At the rVV10 level, UCo2Ge2 (No. 139) shows a ΔH_f of -0.31 eV atom⁻¹.

At the r2SCAN+D3(BJ) level, C22H14N2 (P21/c) (at 1 GPa) shows a lattice constant a of 9.185 Å, a lattice constant c of 14.89 Å, a D_calc of 1.565 g/cm^3, a mean nearest-neighbor separation of 1.156 Å, a shortest C nearest-neighbour distance of 1.077 Å and a longest center-to-vertex distance in the C coordination polyhedron of 1.444 Å.

At the DD-r2SCANH+SOC level, C7H8O2S (No. 2) shows a theoretical electronic band gap of 5.35 eV.

At the EAM (force field) level, Ag7Cu (No. 47) shows a Hill shear modulus of 31.59 GPa, a Hill Young's modulus E_H of 86.49 GPa, a total-energy difference E − E_P4/mmm of 5.53 meV atom⁻¹, a Poisson's ratio (Hill) of 0.369, a v_L (polycrystal) of 3.838 km s⁻¹ and a shear sound speed (polycrystalline) of 1.749 km s⁻¹.

At the MACE-MPA-0 (machine-learned potential) level, LaRuSnSi (P21/m) shows a Hill shear modulus of 38.83 GPa, a Hill Young's modulus E_H of 101.8 GPa, a Poisson's ratio (Hill) of 0.312, a v_L (polycrystal) of 4.396 km s⁻¹, a shear sound speed (polycrystalline) of 2.300 km s⁻¹ and a Debye temperature from elastic constants of 273.9 K.

According to TASK, PbTe (No. 194) (+2% strain along [0001], no Poisson relaxation) has a theoretical direct gap E_g,dir of 1.231 eV. Measurements on unstrained PbTe (rocksalt, Fm-3m) find a smallest direct gap of 0.32 eV (300 K).

According to r2SCAN, Sr2Ti2O5 (Pmmm) has a D_calc of 4.871 g/cm^3, a mean nearest-neighbor separation of 2.110 Å, a lattice constant a of 3.854 Å, a cell parameter along the b axis of 3.942 Å, a lattice constant c of 7.875 Å and a mean distance between the strontium site and the 10 closest atoms of 2.752 Å.

At the HSE06 level, SbBS (R-3m) (on the lattice of SbBSe) shows a theoretical electronic band gap of 0.00 eV.

At the r2SCAN level, CdSe (No. 136) (biaxially strained by +3% in the (100) plane) shows an average in-plane normal stress (+ tensile, − compressive) of 1.576 GPa.

At the HSE06 level, Ag2GeS3 (Cmc21) (+0.8% biaxial strain in the (100) plane) shows a V/N of 22.8 Å³ per atom. When unstrained Ag2GeS3 (Cmc21) is measured, the volume is 22.06 Å³/atom (diffraction).

At the PBEsol+DMFT level, layered perovskite Sr2MoO4 (I4/mmm) (+3.6% shear strain between [110] and [001]) shows a max. long-lived d moment (PM state) of 0.838 μ_B, a largest equal-time local magnetic moment of any d shell of 1.846 μ_B and a quasiparticle mass enhancement 1/Z of 1.988.

According to PBEsol, FeCo2Al (No. 123) has a m_L (most magnetic element) of 0.055 μ_B.

According to SevenNet-0 (machine-learned potential), Cr3Au (No. 65) (remark: not the ground state; doubtful: the cell is unstable against strain in DFT) has a bulk modulus of 275 GPa.

At the DD-r2SCANH level, MgGeN2 (No. 166) (+1% strain along [1-100], no Poisson relaxation) shows a theoretical direct gap E_g,dir of 4.818 eV. Experiment gives MgGeN2 (Pna21) a band gap of 4.28 eV (film, optical transmittance).

At the LAK level, RaCaScNbO6 (No. 216) (remark: doubtful) shows a direction-averaged hole mass m_h (harmonic mean) of 1.445 m0.

According to PBE0, CaCu3SiGe3O12 (No. 148) has a highest spin magnetic moment among all atomic sites of 0.731 μ_B.

According to PBEsol, Hf2ZrNi4Ge2Si2 (No. 71) has a near-Fermi-level density of states (DOS, window half-width ≈ 0.4 eV) of 0.375 states/eV per atom, a Hill shear modulus of 112.3 GPa, a Hill Young's modulus E_H of 279.3 GPa, a Poisson's ratio (Hill) of 0.243, a v_L (polycrystal) of 5.916 km s⁻¹ and a shear sound speed (polycrystalline) of 3.447 km s⁻¹.

According to HSE06, ordered AlP0.875As0.125 (No. 42) has a theoretical electronic band gap of 2.18 eV.

At the WC level, BaSCl (C2/m) shows a ΔH_f of -1.96 eV atom⁻¹.

According to PBEsol, Li2GaMnSe4 (No. 10) has a theoretical electronic band gap of 0.00 eV.

According to r2SCAN, CuV3O8 (C2/m) (+1% biaxial strain in the (010) plane) (remark: doubtful) has a near-Fermi-level density of states (DOS, window half-width ≈ 0.4 eV) of 0.233 states/eV per atom and an energy difference ΔE with respect to the unstrained lattice of 15.86 meV atom⁻¹.

According to r2SCAN, ZrPd2In (No. 123) has a Debye temperature from elastic constants of 237.4 K. In the lab, ZrPd2In (Heusler, Fm-3m) shows a Debye temperature of 236 K (ceramic, calorimetric, specific heat).

At the r2SCAN level, Pb7HgSe7Te (P3m1) shows a ΔH_f of -0.45 eV atom⁻¹.

According to r2SCAN+D4, C20H10N2 (No. 2) has a V/N of 9.9 Å³ per atom. Experimentally, it has a volume of 10.24 Å³/atom (100 K, diffraction).

According to optB86b-vdW, MgNi2Ga (No. 123) has a near-Fermi-level density of states (DOS, window half-width ≈ 0.4 eV) of 0.523 states/eV per atom.

According to SevenNet-0 (machine-learned potential), Cu8Ga (No. 139) has a C44 of 40.41 GPa, a Poisson's ratio (Hill) of 0.394, a v_L (polycrystal) of 4.373 km s⁻¹, a shear sound speed (polycrystalline) of 1.826 km s⁻¹ and a Debye temperature from elastic constants of 267.4 K.

At the vdW-DF3-opt2 level, MgLaNi2Ga2 (No. 164) shows a V/N of 17.7 Å³ per atom.

According to PBEsol, Mn3P (No. 63) (-2.4% strain along [010], no Poisson relaxation) has a near-Fermi-level density of states (DOS, window half-width ≈ 0.2 eV) of 0.904 states/eV per atom, a spin polarization near E_F of -22.38 %, a highest spin magnetic moment among all atomic sites of 1.506 μ_B and a uniaxial tensile stress (negative in compression) of -10.50 GPa.

According to HSE06, Cs2Ba2PAs (P4mm) has a V/N of 44.6 Å³ per atom.

According to LDA, PtNi3SiGe (No. 187) has a V/N of 11.9 Å³ per atom.

According to PBEsol, V3GaC (No. 63) (at 3 gigapascals) has a V/N of 11.7 Å³ per atom.

At the r2SCAN level, Sc5Ag4Cd (No. 123) (using the Sc5Ag4In cell parameters) shows a mean nearest-neighbor separation of 2.968 Å and a mean distance between the cadmium site and the 14 closest atoms of 3.247 Å.